Relaxed structures from a DFT study of P on Si's site in HfSiO4 (I41/amd)

They can include metastable forms and reference structures, such as a clean host or a free molecule. Learned potentials proposed many of the starting structures, and made any amorphous part.

A periodic cell (Hf16O64PSi15, atomic moments summing to 0.6 μB), relaxed in r2SCAN with forces of up to 0.14 eV/Å left:
96
Lattice="6.5812 -6.5812 5.9708 6.5812 6.5812 5.9708 -6.5812 -6.5812 5.9708" pbc="T T T"
O 1.195 -1.62 2.616
O -1.231 -1.667 2.654
Si -0.004 -1.631 3.719
Hf 3.303 1.663 3.745
O 3.263 -2.849 4.121
O 3.281 -0.419 4.154
O 0.009 -2.852 4.799
O 0.029 -0.413 4.797
Hf -0.009 -4.932 5.22
Si 3.293 -1.646 5.219
O -4.531 -4.971 5.646
O -2.091 -4.949 5.641
O 2.056 -4.936 5.638
O 4.47 -4.877 5.584
O 4.523 1.641 5.64
O 2.094 1.635 5.668
O 2.085 -1.654 6.306
O 4.517 -1.67 6.295
Si -3.312 -4.938 6.723
Si 3.289 -4.936 6.699
Hf 6.591 -1.676 6.744
Hf 0.006 -1.646 6.7
Si 3.315 1.634 6.73
Hf 6.557 4.918 6.694
O 6.28 -6.164 7.002
O -0.005 -6.157 7.131
O 0 -3.724 7.123
O 6.586 0.402 7.135
O 6.578 2.839 7.119
O 6.633 -3.836 7.199
O 3.296 -6.162 7.771
O -3.318 -6.138 7.825
O -3.278 -3.71 7.786
O 3.31 -3.735 7.798
O 3.319 0.414 7.801
O 3.299 2.849 7.809
Hf -3.303 -8.22 8.206
Hf 3.286 -8.24 8.207
P 6.729 -5.083 8.202
Si 0.012 -4.938 8.206
Hf 3.295 -1.656 8.206
Si 6.578 1.629 8.205
O -1.224 -8.242 8.642
O 1.21 -8.249 8.632
O -1.21 -1.66 8.603
O 1.225 -1.677 8.61
O 5.374 -1.666 8.612
O 7.801 -1.657 8.64
O 5.483 -5.001 9.209
O -1.198 -4.937 9.293
O 1.24 -4.947 9.274
O 5.363 1.64 9.288
O 7.797 1.644 9.279
O 7.805 -4.639 9.412
Si -0.003 -8.251 9.718
Hf 3.319 -4.951 9.666
Si 0.005 -1.675 9.681
Si 6.575 -1.649 9.712
Hf 3.286 1.633 9.712
Hf 9.863 1.655 9.683
O 3.275 -9.455 10.124
O 3.292 -7.017 10.102
O 3.31 -2.877 10.115
O 9.902 -2.848 10.109
O 3.293 -0.444 10.105
O 9.871 -0.42 10.115
O 0.002 -0.453 10.743
O -0.001 -9.462 10.817
O 0.007 -7.03 10.791
O -0.001 -2.883 10.77
O 6.513 -2.829 10.825
O 6.576 -0.416 10.773
Hf -0.034 -11.555 11.175
Si 3.288 -8.23 11.191
Hf 0.019 -4.959 11.191
Hf 6.612 -4.908 11.202
Si 3.285 -1.653 11.191
Si 9.862 -1.641 11.191
O 2.088 -4.949 11.59
O 4.52 -4.941 11.563
O 2.075 -8.232 12.278
O 4.514 -8.219 12.257
O 8.64 -1.65 12.266
O 11.069 -1.68 12.273
O 2.059 -1.64 12.258
O 4.487 -1.623 12.29
Si 3.309 -4.939 12.662
Hf 6.565 -1.643 12.696
O 6.59 -6.161 13.098
O 6.582 -3.725 13.105
O 3.309 -6.152 13.749
O 3.3 -3.718 13.739
Hf 3.298 -8.227 14.173
Si 6.587 -4.947 14.176
O 5.365 -4.94 15.247
O 7.801 -4.95 15.254

A periodic cell (Hf42O168PSi41, atomic moments summing to 0.6 μB), relaxed in r2SCAN with forces of up to 0.10 eV/Å left:
252
Lattice="-13.1625 0 5.9708 -6.5812 -13.1625 0 3.2906 3.2906 14.927" pbc="T T T"
O -4.511 -8.234 0.346
Si -3.294 -4.939 0.745
O -6.881 -12.739 1.029
O -6.529 -10.414 1.237
O -9.867 -12.735 1.806
O -3.293 -6.153 1.827
O -3.298 -3.723 1.826
P -6.438 -11.66 2.238
Si -6.583 -4.944 2.24
Hf -3.294 -1.65 2.23
O -7.791 -8.238 2.649
O -5.365 -8.232 2.673
O -1.229 -1.652 2.653
O -5.366 -1.647 2.651
O -7.682 -11.572 3.24
O -11.933 -11.52 3.314
O -7.8 -4.937 3.319
O -5.367 -4.934 3.32
O -5.359 -11.216 3.449
Hf -9.853 -11.523 3.699
Si -6.588 -8.223 3.746
Hf -9.873 -4.937 3.733
Hf -3.295 -4.93 3.732
Si -6.582 -1.645 3.731
O -9.856 -9.448 4.142
O -9.87 -7.014 4.141
O -9.875 -2.863 4.149
O -3.296 -2.857 4.143
O -3.286 -0.425 4.132
O -3.291 -6.997 4.152
O -13.168 -9.447 4.811
O -13.166 -7.015 4.811
O -6.583 -6.994 4.812
O -6.585 -2.858 4.815
O -6.583 -0.428 4.811
O 0.023 -0.406 4.806
O -6.643 -9.404 4.859
Hf -13.164 -11.517 5.226
Hf -6.555 -11.482 5.239
Si -9.872 -8.229 5.223
Hf -13.166 -4.945 5.224
Hf -6.583 -4.93 5.226
Si -9.879 -1.641 5.224
Si -3.292 -1.638 5.219
O -17.69 -11.542 5.644
O -15.251 -11.525 5.647
O -11.08 -11.518 5.622
O -8.646 -11.512 5.591
O -11.091 -4.938 5.638
O -8.658 -4.932 5.641
O -4.509 -4.927 5.641
O -2.076 -4.926 5.639
O -15.239 -8.223 6.306
O -11.093 -8.231 6.298
O -8.664 -8.208 6.313
O -4.508 -8.225 6.305
O -11.101 -1.626 6.297
O -8.665 -1.633 6.309
O -4.508 -1.637 6.3
O -2.072 -1.638 6.295
Si -16.474 -11.513 6.725
Si -9.856 -11.514 6.692
Hf -13.164 -8.226 6.716
Hf -6.587 -8.214 6.725
Si -9.876 -4.931 6.719
Si -3.292 -4.929 6.72
Hf -13.187 -1.655 6.694
Hf -6.585 -1.64 6.717
O -13.16 -10.299 7.127
O -6.582 -10.295 7.141
O -13.164 -6.154 7.132
O -6.581 -6.143 7.135
O -13.173 -3.724 7.126
O -6.582 -3.711 7.135
O -6.58 0.433 7.129
O 0.002 0.432 7.134
O -16.445 -10.289 7.797
O -9.853 -10.3 7.779
O -9.876 -6.146 7.801
O -3.295 -6.145 7.8
O -9.88 -3.711 7.795
O -3.292 -3.713 7.799
O -9.9 0.449 7.827
O -3.273 0.435 7.779
Si -13.159 -11.513 8.209
Hf -16.449 -8.222 8.218
Hf -9.876 -8.224 8.203
Hf -3.289 -8.224 8.212
Si -13.168 -4.935 8.21
Si -6.582 -4.927 8.215
Hf -9.883 -1.633 8.21
Hf -3.29 -1.64 8.205
Si 0.004 1.645 8.214
O -14.375 -8.219 8.621
O -11.945 -8.224 8.622
O -7.8 -8.22 8.624
O -5.364 -8.222 8.626
O -11.966 -1.614 8.593
O -7.804 -1.636 8.625
O -5.367 -1.641 8.62
O -1.219 -1.647 8.619
O -14.371 -11.508 9.292
O -11.937 -11.514 9.282
O -14.382 -4.932 9.291
O -11.951 -4.929 9.289
O -7.801 -4.928 9.291
O -5.366 -4.931 9.297
O -1.213 1.646 9.292
O 1.221 1.645 9.289
Hf -16.442 -11.492 9.725
Hf -9.867 -11.516 9.693
Si -13.161 -8.22 9.704
Si -6.582 -8.224 9.702
Hf -9.877 -4.929 9.701
Hf -3.292 -4.936 9.711
Si -13.167 -1.621 9.694
Si -6.583 -1.641 9.701
Si -0.003 -1.649 9.7
O -16.414 -9.423 10.124
O -9.874 -9.441 10.107
O -9.875 -7.007 10.114
O -3.292 -7.012 10.112
O -9.885 -2.85 10.11
O -3.293 -2.864 10.117
O -9.891 -0.415 10.123
O -3.292 -0.429 10.11
O -13.16 -9.436 10.783
O -6.584 -9.444 10.778
O -13.163 -7.002 10.782
O -6.586 -7.007 10.78
O -6.582 -2.858 10.781
O -13.156 -2.843 10.774
O -6.579 -0.425 10.781
O -0.004 -0.432 10.778
Hf -13.154 -11.512 11.193
Si -16.448 -8.211 11.203
Si -9.878 -8.226 11.19
Si -3.289 -8.229 11.19
Hf -13.166 -4.925 11.193
Hf -6.583 -4.931 11.202
Si -9.877 -1.638 11.196
Si -3.293 -1.645 11.193
Hf 0 1.642 11.193
O -17.654 -11.524 11.644
O -15.223 -11.514 11.615
O -4.507 -4.953 11.624
O -2.08 -4.954 11.624
O -11.092 -4.931 11.606
O -8.66 -4.93 11.604
O -4.504 1.645 11.602
O -2.075 1.647 11.604
O 2.073 1.629 11.597
O -15.236 -8.21 12.286
O -11.092 -8.226 12.272
O -8.663 -8.228 12.271
O -4.512 -8.227 12.262
O -11.088 -1.643 12.283
O -8.656 -1.644 12.271
O -4.508 -1.648 12.273
O -2.077 -1.649 12.274
Hf -13.164 -8.22 12.691
Hf -6.593 -8.222 12.68
Si -3.294 -4.955 12.711
Si -9.875 -4.936 12.686
Hf -13.161 -1.637 12.684
Hf -6.582 -1.644 12.688
Hf -0.003 -1.649 12.685
Si -9.849 1.643 12.705
Si -3.29 1.642 12.685
O -13.156 -10.297 13.101
O -6.581 -10.302 13.099
O -13.166 -6.146 13.101
O -6.599 -6.145 13.091
O -13.166 -3.714 13.099
O -6.577 -3.716 13.106
O -6.576 0.43 13.099
O -0.013 0.424 13.09
O -16.439 -10.298 13.777
O -9.876 -10.303 13.765
O -9.877 -6.154 13.765
O -3.296 -6.164 13.812
O -9.872 -3.722 13.768
O -3.29 -3.732 13.782
O -9.852 0.425 13.779
O -3.292 0.424 13.763
Hf -3.323 -8.255 14.163
Hf -9.877 -8.23 14.181
Si -13.167 -4.93 14.181
Si -6.58 -4.937 14.182
Hf -9.871 -1.65 14.184
Hf -3.292 -1.654 14.179
Si -6.577 1.647 14.179
Si -0.013 1.638 14.172
O -5.402 -8.167 14.545
O -14.379 -8.223 14.598
O -11.948 -8.223 14.594
O -7.814 -8.227 14.594
O -1.22 -1.65 14.592
O -11.947 -1.648 14.594
O -7.797 -1.647 14.593
O -5.364 -1.648 14.594
O -5.361 -4.953 15.263
O -14.383 -4.933 15.265
O -11.95 -4.934 15.261
O -7.796 -4.94 15.263
O -7.792 1.646 15.259
O -5.362 1.643 15.26
O -1.226 1.643 15.254
O 1.199 1.606 15.252
Si -13.163 -8.225 15.677
Si -6.584 -8.221 15.659
Hf -3.286 -4.957 15.706
Hf -9.874 -4.942 15.672
Si -6.58 -1.648 15.673
Hf -9.865 1.638 15.673
Hf -3.293 1.64 15.672
O -16.453 -9.447 16.086
O -9.877 -9.447 16.088
O -9.875 -7.013 16.088
O -9.872 -2.87 16.086
O -3.289 -2.879 16.093
O -9.874 -0.438 16.087
O -3.291 -0.44 16.083
O -13.161 -9.444 16.753
O -13.162 -7.01 16.758
O -6.57 -7.018 16.756
O -13.169 -2.865 16.753
O -6.579 -2.867 16.751
O -6.581 -0.432 16.755
Si -9.869 -8.23 17.168
Hf -13.168 -4.94 17.172
Hf -6.582 -4.938 17.166
Si -9.873 -1.654 17.166
Hf -6.578 1.643 17.163
O -11.093 -4.939 17.58
O -8.656 -4.943 17.581
O -8.652 1.624 17.566
O -4.507 1.64 17.578
O -15.238 -8.229 18.241
O -11.092 -1.655 18.244
O -8.656 -1.654 18.245
O -11.083 -8.229 18.253
Si -9.87 1.622 18.641
Hf -13.166 -8.231 18.664
Si -9.875 -4.941 18.658
O -13.169 -6.159 19.082
O -13.171 -3.725 19.075
O -6.583 2.859 19.064
O -9.875 0.415 19.73
O -9.866 2.845 19.702
Si -13.169 -4.939 20.158
O -11.95 -1.649 20.562

A periodic cell (Hf16O64PSi15, net moment 1 μB), relaxed in HSE06 with forces of up to 0.11 eV/Å left:
96
Lattice="6.5812 -6.5812 5.9708 6.5812 6.5812 5.9708 -6.5812 -6.5812 5.9708" pbc="T T T"
O 1.192 -1.622 2.617
O -1.227 -1.666 2.656
Si -0.004 -1.629 3.718
Hf 3.305 1.664 3.746
O 3.262 -2.845 4.123
O 3.28 -0.423 4.155
O 0.008 -2.847 4.795
O 0.03 -0.417 4.796
Hf -0.011 -4.932 5.22
Si 3.293 -1.646 5.219
O -4.526 -4.972 5.645
O -2.096 -4.949 5.645
O 2.059 -4.936 5.639
O 4.466 -4.874 5.587
O 4.519 1.64 5.643
O 2.098 1.635 5.67
O 2.089 -1.653 6.304
O 4.513 -1.67 6.293
Si -3.313 -4.938 6.723
Si 3.288 -4.936 6.698
Hf 6.591 -1.677 6.746
Hf 0.005 -1.647 6.698
Si 3.315 1.635 6.73
Hf 6.557 4.916 6.693
O 6.272 -6.162 7.002
O -0.006 -6.152 7.134
O 0 -3.727 7.125
O 6.586 0.404 7.137
O 6.578 2.835 7.121
O 6.643 -3.845 7.21
O 3.294 -6.157 7.769
O -3.317 -6.134 7.823
O -3.278 -3.714 7.785
O 3.31 -3.738 7.795
O 3.317 0.418 7.8
O 3.299 2.846 7.806
Hf -3.303 -8.22 8.205
Hf 3.285 -8.24 8.207
P 6.736 -5.093 8.204
Si 0.012 -4.937 8.206
Hf 3.296 -1.656 8.207
Si 6.577 1.629 8.205
O 1.205 -8.25 8.636
O -1.22 -8.243 8.645
O -1.206 -1.66 8.604
O 1.221 -1.677 8.611
O 5.377 -1.668 8.616
O 7.797 -1.655 8.642
O 5.488 -5.007 9.2
O -1.194 -4.938 9.291
O 1.236 -4.946 9.274
O 5.367 1.641 9.286
O 7.792 1.645 9.276
O 7.803 -4.633 9.411
Si -0.003 -8.252 9.72
Hf 3.318 -4.951 9.665
Si 0.005 -1.675 9.68
Si 6.575 -1.648 9.713
Hf 3.287 1.634 9.713
Hf 9.862 1.655 9.682
O 3.276 -9.45 10.126
O 3.29 -7.021 10.104
O 3.31 -2.874 10.118
O 9.901 -2.844 10.112
O 3.293 -0.449 10.107
O 9.871 -0.423 10.117
O 0.003 -0.457 10.741
O -0.001 -9.457 10.818
O 0.007 -7.035 10.791
O 0 -2.879 10.767
O 6.512 -2.827 10.822
O 6.576 -0.419 10.771
Hf -0.032 -11.552 11.177
Si 3.288 -8.229 11.191
Hf 0.018 -4.958 11.191
Hf 6.611 -4.909 11.202
Si 3.285 -1.654 11.191
Si 9.861 -1.64 11.191
O 2.094 -4.949 11.59
O 4.516 -4.941 11.563
O 2.079 -8.23 12.277
O 4.508 -8.218 12.255
O 8.644 -1.651 12.264
O 11.066 -1.68 12.27
O 2.062 -1.639 12.255
O 4.484 -1.623 12.287
Si 3.31 -4.939 12.661
Hf 6.565 -1.641 12.697
O 6.59 -6.157 13.101
O 6.582 -3.728 13.107
O 3.309 -6.147 13.745
O 3.301 -3.721 13.736
Hf 3.298 -8.226 14.174
Si 6.587 -4.947 14.176
O 5.368 -4.941 15.245
O 7.797 -4.95 15.251

A periodic cell (Hf16O64PSi15, net moment 1 μB), relaxed in DD-RSH-CAM:
96
Lattice="6.5812 -6.5812 5.9708 6.5812 6.5812 5.9708 -6.5812 -6.5812 5.9708" pbc="T T T"
O 1.186 -1.628 2.62
O -1.219 -1.664 2.657
Si -0.003 -1.631 3.718
Hf 3.305 1.665 3.748
O 3.265 -2.838 4.126
O 3.282 -0.43 4.156
O 0.007 -2.84 4.794
O 0.028 -0.426 4.794
Hf -0.009 -4.933 5.22
Si 3.293 -1.646 5.219
O -4.517 -4.97 5.647
O -2.102 -4.948 5.645
O 2.067 -4.936 5.642
O 4.46 -4.88 5.591
O 4.511 1.641 5.646
O 2.104 1.636 5.672
O 2.096 -1.653 6.302
O 4.505 -1.668 6.292
Si -3.311 -4.939 6.723
Si 3.288 -4.937 6.699
Hf 6.59 -1.669 6.744
Hf 0.005 -1.647 6.699
Si 3.314 1.635 6.731
Hf 6.556 4.916 6.692
O 6.283 -6.154 7.001
O -0.006 -6.146 7.136
O -0.001 -3.735 7.126
O 6.586 0.415 7.138
O 6.578 2.828 7.122
O 6.646 -3.854 7.216
O -3.311 -6.128 7.82
O 3.293 -6.149 7.77
O -3.279 -3.723 7.784
O 3.308 -3.746 7.794
O 3.316 0.426 7.798
O 3.3 2.839 7.805
Hf -3.302 -8.22 8.205
Hf 3.285 -8.24 8.206
P 6.734 -5.091 8.204
Si 0.009 -4.938 8.205
Hf 3.295 -1.655 8.206
Si 6.578 1.631 8.205
O -1.212 -8.243 8.646
O 1.198 -8.249 8.638
O -1.2 -1.66 8.606
O 1.213 -1.676 8.612
O 5.385 -1.667 8.617
O 7.788 -1.653 8.641
O 5.497 -5.01 9.194
O -1.187 -4.937 9.289
O 1.226 -4.946 9.272
O 5.375 1.641 9.284
O 7.786 1.645 9.275
O 7.795 -4.644 9.412
Si -0.003 -8.25 9.721
Hf 3.309 -4.951 9.667
Si 0.004 -1.674 9.68
Si 6.576 -1.648 9.711
Hf 3.287 1.634 9.712
Hf 9.863 1.654 9.684
O 3.277 -9.442 10.127
O 3.289 -7.028 10.106
O 3.308 -2.866 10.118
O 9.897 -2.838 10.114
O 3.292 -0.456 10.109
O 9.871 -0.431 10.118
O 0.002 -0.464 10.739
O -0.002 -9.448 10.817
O 0.006 -7.04 10.789
O -0.001 -2.871 10.765
O 6.518 -2.82 10.819
O 6.576 -0.427 10.769
Hf -0.032 -11.552 11.177
Si 3.288 -8.229 11.191
Hf 0.015 -4.956 11.191
Hf 6.612 -4.91 11.203
Si 3.285 -1.654 11.192
Si 9.862 -1.64 11.191
O 2.099 -4.949 11.592
O 4.507 -4.94 11.563
O 2.086 -8.23 12.275
O 4.5 -8.219 12.255
O 11.059 -1.675 12.268
O 2.07 -1.642 12.254
O 4.478 -1.626 12.284
O 8.652 -1.65 12.263
Si 3.309 -4.939 12.66
Hf 6.566 -1.642 12.696
O 6.59 -6.15 13.103
O 6.582 -3.736 13.108
O 3.309 -6.14 13.742
O 3.302 -3.73 13.735
Hf 3.298 -8.227 14.175
Si 6.587 -4.947 14.176
O 7.789 -4.95 15.25
O 5.376 -4.942 15.244

A periodic cell (Hf16O64PSi15, atomic moments summing to 0.7 μB), relaxed in r2SCAN with forces of up to 0.28 eV/Å left:
96
Lattice="6.5812 -6.5812 5.9708 6.5812 6.5812 5.9708 -6.5812 -6.5812 5.9708" pbc="T T T"
O -1.201 -1.624 2.652
O 1.225 -1.638 2.676
Si 0.001 -1.649 3.751
Hf 3.316 1.618 3.76
O 3.324 -0.447 4.149
O 3.295 -2.878 4.155
O -0.002 -2.881 4.811
O -0.06 -0.465 4.862
Hf -0.003 -4.944 5.228
Si 3.285 -1.656 5.23
O 4.476 -5.004 5.596
O 2.06 -4.942 5.646
O -4.523 -4.907 5.652
O -2.086 -4.928 5.651
O 2.098 1.649 5.677
O 4.529 1.646 5.651
O 2.062 -1.647 6.304
O 4.495 -1.617 6.31
Si -3.306 -4.94 6.732
Si 3.292 -4.94 6.707
Hf -0.008 -1.654 6.734
Hf 6.56 -1.624 6.694
Si 3.321 1.649 6.739
Hf 6.595 4.958 6.755
O 6.285 -3.71 7.003
O 0.005 -6.154 7.129
O 0.001 -3.72 7.142
O 6.583 0.448 7.129
O 6.592 2.885 7.144
O 6.645 -6.032 7.215
O -3.272 -6.168 7.795
O 3.314 -6.143 7.806
O -3.316 -3.74 7.835
O 3.303 -3.717 7.783
O 3.304 0.435 7.818
O 3.321 2.871 7.809
Hf -3.275 -8.235 8.22
Hf 3.3 -8.223 8.216
Si 0.017 -4.941 8.214
P 6.736 -4.783 8.216
Hf 3.289 -1.636 8.207
Si 6.582 1.657 8.215
O -1.205 -8.219 8.611
O 1.233 -8.2 8.619
O 7.781 -1.674 8.593
O 1.214 -1.627 8.645
O 5.356 -1.635 8.632
O -1.217 -1.635 8.652
O 5.487 -4.884 9.212
O -1.192 -4.938 9.3
O 1.244 -4.93 9.285
O 5.368 1.644 9.299
O 7.802 1.639 9.288
O 7.813 -5.237 9.421
Si 0.011 -8.202 9.689
Hf 3.32 -4.93 9.677
Si 6.583 -1.668 9.698
Si 0.002 -1.625 9.732
Hf 9.868 1.633 9.693
Hf 3.292 1.652 9.718
O 3.3 -9.432 10.115
O 3.317 -7 10.125
O 3.296 -2.859 10.108
O 9.865 -2.879 10.131
O 3.283 -0.425 10.132
O 9.85 -0.446 10.101
O 0.011 -9.425 10.75
O 0.006 -6.993 10.776
O 6.617 -2.885 10.777
O 0.013 -2.849 10.802
O 0.005 -0.416 10.834
O 6.593 -0.448 10.779
Hf -0.026 -11.485 11.18
Si 3.291 -8.223 11.202
Hf 6.615 -4.97 11.219
Hf 0.019 -4.923 11.201
Si 9.881 -1.65 11.197
Si 3.293 -1.649 11.2
O 2.092 -4.928 11.598
O 4.526 -4.935 11.568
O 4.494 -8.255 12.3
O 2.064 -8.239 12.268
O 4.518 -1.66 12.267
O 2.082 -1.645 12.29
O 8.673 -1.643 12.284
O 11.103 -1.625 12.276
Si 3.315 -4.939 12.668
Hf 6.594 -1.649 12.684
O 6.586 -6.153 13.115
O 6.597 -3.715 13.109
O 3.306 -6.159 13.748
O 3.313 -3.727 13.755
Hf 3.286 -8.235 14.186
Si 6.592 -4.93 14.186
O 5.368 -4.936 15.255
O 7.809 -4.928 15.261

A periodic cell (Hf16O64PSi15, atomic moments summing to 0.7 μB), relaxed in r2SCAN with forces of up to 0.28 eV/Å left:
96
Lattice="6.5812 -6.5812 5.9708 6.5812 6.5812 5.9708 -6.5812 -6.5812 5.9708" pbc="T T T"
O 1.206 -1.622 2.643
O -1.219 -1.633 2.666
Si 0.004 -1.644 3.741
Hf 3.269 1.659 3.694
O 3.288 -2.844 4.135
O 3.271 -0.414 4.144
O 0.006 -2.876 4.802
O 0.067 -0.46 4.852
Hf 0.008 -4.939 5.221
Si 3.296 -1.636 5.223
O -4.471 -4.996 5.587
O -2.055 -4.937 5.638
O 2.093 -4.924 5.641
O 4.53 -4.9 5.643
O 2.061 1.651 5.586
O 4.494 1.659 5.618
O 2.092 -1.667 6.319
O 4.524 -1.652 6.288
Si -3.287 -4.935 6.698
Si 3.313 -4.934 6.722
Hf 0.013 -1.649 6.726
Hf 6.609 -1.62 6.689
Si 3.27 1.647 6.687
Hf 6.576 4.965 6.742
O 6.883 -3.705 6.998
O 0.001 -6.149 7.121
O 0.006 -3.715 7.132
O 6.583 0.453 7.119
O 6.575 2.89 7.135
O 6.528 -6.03 7.207
O 3.28 -6.161 7.787
O -3.312 -6.137 7.797
O -3.298 -3.711 7.773
O 3.318 -3.736 7.827
O 3.28 0.428 7.768
O 3.273 2.86 7.775
Hf -3.295 -8.217 8.203
Hf 3.281 -8.228 8.212
Si -0.012 -4.935 8.205
P 6.429 -4.781 8.203
Hf 3.299 -1.65 8.204
Si 6.586 1.662 8.206
O -1.227 -8.196 8.611
O 1.21 -8.213 8.602
O 5.386 -1.671 8.585
O -1.209 -1.623 8.635
O 1.223 -1.63 8.643
O 7.813 -1.627 8.624
O 7.677 -4.872 9.204
O -1.24 -4.925 9.276
O 1.197 -4.934 9.291
O 5.366 1.646 9.278
O 7.799 1.65 9.29
O 5.355 -5.232 9.416
Si -0.004 -8.196 9.68
Hf 3.269 -4.957 9.726
Si 6.585 -1.661 9.688
Si 0.003 -1.621 9.722
Hf 3.3 1.637 9.686
Hf 9.876 1.658 9.707
O 3.292 -9.455 10.116
O 3.262 -7.022 10.11
O 3.303 -2.872 10.122
O 9.872 -2.854 10.1
O 3.32 -0.442 10.091
O 9.887 -0.418 10.124
O -0.004 -9.42 10.742
O -0.001 -6.989 10.769
O 6.552 -2.877 10.768
O -0.008 -2.844 10.793
O -0.001 -0.411 10.822
O 6.574 -0.44 10.769
Hf 0.034 -11.483 11.172
Si 3.302 -8.232 11.19
Hf 6.548 -4.962 11.21
Hf -0.013 -4.917 11.19
Si 3.287 -1.645 11.188
Si 9.875 -1.642 11.191
O 2.057 -4.93 11.614
O 4.489 -4.925 11.64
O 2.093 -8.193 12.271
O 4.524 -8.222 12.264
O 8.651 -1.653 12.258
O 2.065 -1.62 12.265
O 4.496 -1.636 12.275
O 11.086 -1.641 12.282
Si 3.266 -4.925 12.702
Hf 6.574 -1.643 12.673
O 6.582 -6.149 13.105
O 6.574 -3.708 13.1
O 3.283 -6.141 13.779
O 3.264 -3.703 13.772
Hf 3.299 -8.211 14.17
Si 6.575 -4.925 14.175
O 7.799 -4.931 15.246
O 5.361 -4.921 15.253
